Calculated properties

Formula, Symmetry, System, Theory, Remark, Theoretical bandgap energy [eV], experimental value
Ba3 C3 N3 Rh1, P6_3/m, P = 8 GPa, LDA, -, 0.5, -
B3 Ga1 N2 P2, -, ultrathin sheet, GW (G0W0 from r2SCAN), -, 3.3, -
Bi2 Ge3 Te6, R3m, -0.75% [11-20] uniaxial strain, HSE06, -, 0.0, "unstrained Bi2 Ge3 Te6 (R-3m): band gap 0.24 eV (0 K, intrinsic conductivity against temperature)"
A15 Mo3Sn, Pm-3n, -, LDA, -, 0.0, -
15R-ZnS, -, -, r²SCAN, -, 2.7, "ZnS (sphalerite, F-43m): band gap 3.54 eV (298 K)"
chalcopyrite ZnSiAs2, -, under biaxial strain of -2.4% in the (110) plane, GW (G0W0 from HSE06), -, 1.6, unstrained ZnSiAs2 (I-42d): band gap 1.74 eV (experimental pseudodirect gap quoted from Landolt-Börnstein)
Ti2PSb, P63/mmc, +2% uniaxial strain along [11-20], AM05, -, 0.0, -
Cd3 In1, Pm-3m, under biaxial strain of +0.8% in the (001) plane, r²SCAN, -, 0.0, -
CrGaF6, R-3, -, QSGW, -, 9.9, -
Hf2 In3 Sc1, Cmmm, -, PBEsol, -, 0.0, -
Fe1 Si1, P2_1/c, -0.8% [100] uniaxial strain, r²SCAN, -, 0.0, "unstrained Fe1 Si1 (B20 (ε), P213): band gap 0.05 eV"
As2 Ga5 Sb3, C2, -, PBEsol, doubtful: the gap is so narrow that the bands may be crossed or inverted, 0.1, -
Bi1 O3 Ti1, R-3c, -, HSE06, -, 0.0, -
S1 Se1 Te4 Zn6, P3m1, -, HSE06, -, 1.5, -
Ga1 Li2 Rh1, F-43m, -, GW (G0W0 from PBEsol), -, 0.0, -
Ru4 Si6 Y1, I-42m, -4.5% [110] uniaxial strain, HSE12, -, 0.0, -
I2 Se1 Sr2, P-3m1, -, DD-r2SCANH, -, 4.7, -
Co1 Ir1 Nb2 Pd8, P-4m2, -, r²SCAN, -, 0.0, -
Nb1 Ni1 V4, F-43m, -, HISS, -, 0.0, -
Bi1 Hg1 Na1 Sr1, F-43m, under biaxial strain of -1.5% in the (001) plane, LDA, -, 0.3, -
Ti2CoRuGe2, Pmc21, -, HSE06, -, 0.0, -
KGaSiS4, C2, -, r²SCAN, -, 3.4, -
Ba3ZnP2O, P4/mmm, at 3 GPa, ωB97X, -, 5.6, -
Pt1 Se4 Sn1, C2/m, -, vdW-DF2, -, 0.3, -